First-principles data

1. WS2 (tungsten sulfide), isolated sheet, keeping the WSe2 lattice: rev-vdW-DF2 computed minimum direct band gap 1.412 eV
2. cubic double perovskite Ba2YBiO6: GW (G0W0 from PBEsol) computed minimum direct band gap 3.907 eV
3. GaAlAs2 (gallium aluminum arsenide) (space group Cm, #8), +0.8% uniaxial deformation along [100]: PW91 computed minimum direct band gap 1.073 eV
4. wurtzite CdTe (space group P63mc), -0.5% biaxial strain in the (0001) plane: PBE0@PBE computed minimum direct band gap 2.202 eV; vs experimental value: CdTe (P63mc): band gap = 1.47 eV (film, UV-Vis absorption)
5. AgNbO3 (silver niobium oxide) (space group C2/m, #12): HSE06@PBE computed minimum direct band gap 2.904 eV; vs experimental value: AgNbO3 (Pbcm): band gap = 2.8 eV (polycrystal, UV-vis absorption)
6. ZnSn3O4 (zinc tin oxide) (space group P4mm, #99), 1 GPa: HSE06@PBE computed minimum direct band gap 2.285 eV
7. In2YAlN4 (indium yttrium aluminum nitride) (space group P3m1, #156), (0001) in-plane biaxial strain of +1.5%: mBJ computed minimum direct band gap 1.694 eV
8. HfZrO4 (hafnium zirconium oxide) (space group R-3m, #166): HSE06@PBE computed minimum direct band gap 5.559 eV
9. In2SeS (space group P3m1, #156), 4.5 GPa: PBE+D3(BJ) computed minimum direct band gap 0.719 eV
10. Ga2ScBN4 (space group Cm, #8): DFT (PBEsol) computed minimum direct band gap 2.176 eV
11. KZnLaH6 (potassium zinc lanthanum hydride) (space group P3m1, #156), strained +4.5% in shear between [0001] and [1-100]: PBE0@PBE computed minimum direct band gap 3.781 eV
12. MoSSe, isolated sheet, in-plane ε_xx = ε_yy = -1.5%: r2SCAN meta-GGA computed minimum direct band gap 1.745 eV
13. hexagonal BN: PBE0 computed minimum direct band gap 5.602 eV; vs experimental value: BN (hexagonal (h-BN), P63/mmc): smallest direct gap = 6.45 eV (film, doped, 300 K, photocurrent excitation spectroscopy)
14. GaAl2P3 (gallium aluminum phosphide) (space group I-4m2, #119): GW (G0W0 from PBE) computed minimum direct band gap 2.603 eV
15. Na2TaNbO6 (space group Fm-3m), +2% uniaxial strain along [110]: HSE06@PBE computed minimum direct band gap 3.729 eV
16. GeSi2O6 (space group C222, #21), (010) in-plane biaxial strain of -1.6%: HSE06@PBE computed minimum direct band gap 6.424 eV
17. Sr2BN2Br (space group R-3m, #166), under biaxial strain of -3% in the (0001) plane, other dimensions fixed: r²SCANh computed minimum direct band gap 4.414 eV
18. 2H-WSe2 (space group P63/mmc), at 2 GPa: GW (G0W0 from LDA) (remark: doubtful) computed minimum direct band gap 1.915 eV; vs experimental value: WSe2 (2H, P63/mmc) at ambient pressure: smallest direct gap = 1.78 eV (single crystal, 117 K, A exciton series limit, n = 2 to 5, thickness above 200 nm, exciton absorption series)
19. InGaO3 (indium gallium oxide) (space group R32, #155), under biaxial strain of +2.4% in the (0001) plane, other dimensions fixed: DFT-LDA computed minimum direct band gap 1.091 eV; vs experimental value: unstrained InGaO3 (β-Ga2O3 type, C2/m): band gap = 3.3 eV (approximate)
20. Pb3S2Se (space group P-3m1, #164): HSE06 hybrid DFT computed minimum direct band gap 0.673 eV
21. Ca4GeBr4 (space group P-43m, #215): DFT (PBEsol) computed minimum direct band gap 0.370 eV
22. La2ScAlO6 (space group I4/m), +3% biaxial strain in the (001) plane: HSE06 hybrid DFT computed minimum direct band gap 5.260 eV
23. PbTiO3 (space group Pm-3m), on the lattice of PbZrO3: TASK computed minimum direct band gap 2.415 eV
24. Ga5PAs3Sb (space group R3m, #160): HSE06 hybrid DFT computed minimum direct band gap 0.396 eV